AuInSn (space group No. 186); DFT-PBEsol; average volume per atom 23.8 Å³ per atom
Lu₂Se₃ (space group No. 12); DFT (LDA); average volume per atom 25.0 Å³ per atom
BaCuGe₃ (space group No. 42); DFT-PBEsol; average volume per atom 20.5 Å³ per atom
SrN2 (space group I4/mmm); MS-B86bl; average volume per atom 15.8 Å³ per atom
Hg₅ZnSe₂Te₄ (space group No. 156); DFT-PBEsol; average volume per atom 31.5 Å³ per atom
Ca₂TlInBr₅Cl (space group No. 1); MACE-MPA-0 (machine-learned potential); average volume per atom 35.4 Å³ per atom
zincblende MgSe, ε_biax = +2% in the (110) plane; DFT (LDA); average volume per atom 25.8 Å³ per atom
CaC₂N₂Se₂ (space group No. 15), +2.4% uniaxial deformation along [010]; PET-OMat-S (machine-learned potential); average volume per atom 19.6 Å³ per atom
CsKSb₂SSe₃ (space group No. 1), ε_biax = -2.25% in the (001) plane; DFT-PBEsol; average volume per atom 34.2 Å³ per atom
BaSrS2O8 (space group R-3), at 10 GPa; DFT-PBEsol; average volume per atom 12.4 Å³ per atom
Mg₂ScSn (space group No. 123), ε_biax = +2.4% in the (001) plane; r2SCAN+SOC; average volume per atom 22.4 Å³ per atom
Sr₂Zn₂Al (space group No. 71); DFT-PBEsol; average volume per atom 25.5 Å³ per atom
GePtS₃Se (space group No. 12); DFT-PBEsol; average volume per atom 20.3 Å³ per atom
Zr₂FeZn (space group No. 123); hybrid DFT (HSE06); average volume per atom 18.2 Å³ per atom
CaCd₂ZnSe₄ (space group No. 160), at 4 gigapascals; MS0; average volume per atom 26.9 Å³ per atom
InScCu₂ (space group No. 71); DFT-PBEsol; average volume per atom 15.8 Å³ per atom [experimental value: InScCu2 (Fm-3m): volume = 16.09 Å³/atom (diffraction)]